Computed values

Crystal & Space group & Case & measured & Functional & Result \\
\hline
2H delafossite CuGaO$_2$ & - & - & CuGaO2 (delafossite, R-3m): bulk modulus = 202 GPa (powder) & DFT (PBEsol) & compression modulus 168 GPa \\
ZnMnTe2 & Pmmm & +2.25% biaxial strain in the (010) plane & unstrained ZnMnTe2 (alloy, F-43m): optical gap = 2.0 eV (UV-vis-NIR absorption edge) & DFT (PBEsol) & calculated band-gap energy 0.00 eV \\